DFT results

According to r²SCAN, LaNi2Al5 (Immm) has an atomic volume of 17.0 Å^3/atom.

At the r²SCAN level, the (0001) surface of V4Ru5Zn (R-3m) shows a surface energy σ of 2.38 J/m^2.

According to r²SCAN, a (20-25)-oriented surface of Sr2Rh3Ge (R-3m) has a surface energy σ of 1.00 J/m^2.

According to r²SCAN, Ho3Pd7Si4 (C2/m) has an atomic volume of 16.8 Å^3/atom.

According to a fit to the RPA's screening (on r2SCAN's bands), InAsS4 (I-4) has a range-separation parameter of 1.21 Å⁻¹.

At the r²SCAN level, a (110)-oriented surface of La3BiO2 (I4/mmm) shows a surface energy σ of 0.69 J/m^2.

According to r2SCAN+rVV10, Sn2OF2 (C2/m) has a ρ of 5.37 g/cc, a decomposition energy (negative if stable) of 15 meV/atom and an atomisation energy per atom of 4.35 eV/atom. As measured, Sn2OF2 (C2/m) has a density of 5.11 g/cm³ (single crystal, measured density).

At the r²SCAN level, a (001)-oriented surface of Ti4ZnN2 (Cmcm) shows a surface energy σ of 2.28 J/m^2.

According to r²SCAN, ZrN (P63/mmc) has an atomic volume of 12.3 Å^3/atom. Experiment gives ZrN (Fm-3m) a volume of 11.99 Å³/atom (diffraction).

According to r²SCAN, YPd3Zn2 (P63/mmc) has a mean energy for a set of vacant lattice sites of 1.27 eV.

At the r²SCAN level, Hf2ZrGe2 (P4/mbm) shows an atomic volume of 18.9 Å^3/atom.

At the the study of a defect in DD-RSH-CAM (with r2SCAN's lattice and size correction) level, interstitial H in Sr4Sn4O11 (P1) shows a DD-RSH-CAM defect formation energy of the +1 hydrogen interstitial at the valence band edge (relative to gaseous H2) of -0.62 eV.

According to the study of a defect (r2SCAN, against HSE06's band edges), Rh_Ti in BaSr3Ti4O12 (I4mm) has a defect formation energy at mid-gap under the most favorable growth conditions of -0.06 eV.

At the r²SCAN level, TiGe4O10 (P-1) shows an E_f of -2.10 eV/atom.

At the HSE level, Cu2AlSe2S (P-3m1) (no spin) shows an E_f of -0.49 eV/atom.

At the r²SCAN level, neutral V_S in Ag2HgGeTe2S2 (C2) (S-rich) shows an E_form of 1.50 eV.

According to r²SCAN, Ag2ZnGeTe4 (I-4) has a lowest antisite pair formation energy of 0.33 eV.

At the r2SCAN+rVV10 level, Y4TeSe3 (P63/mmc) shows a shear modulus of 37 GPa and a Young's modulus E of 97 GPa.

According to r²SCAN, Y2Pt3Al5 (Ibam) has a shear modulus of 32 GPa and a Young's modulus E of 88 GPa.

At the r²SCAN level, Sc3PN (Pnma) (remark: the magnetic order is undecided) shows a net spin moment of 0.17 μ_B/atom.

At the DD-RSH-CAM with spin-orbit coupling level, ABW-type RbAlSiO4 shows a calculated lowest direct band-to-band transition energy minus band gap in DD-RSH-CAM of 0.00 eV.

According to r²SCAN, TaGe (P213) has a net spin moment of 0.00 μ_B/atom.

At the r²SCAN level, a (0001)-oriented surface of CaPd2Cu3 (P6/mmm) shows a surface energy σ of 1.43 J/m^2.

At the a hydrogen-like model (on r2SCAN+rVV10's band mass) level, Cl_Se in Bi2SnSe4 (R-3m) (remark: a hydrogen-like estimate) shows a depth of the defect donor level from the conduction band edge (HSE06 hybrid functional) of 0.00 eV and a HSE06 energy separation between the deepest defect level and the nearest band edge of 0.00 eV.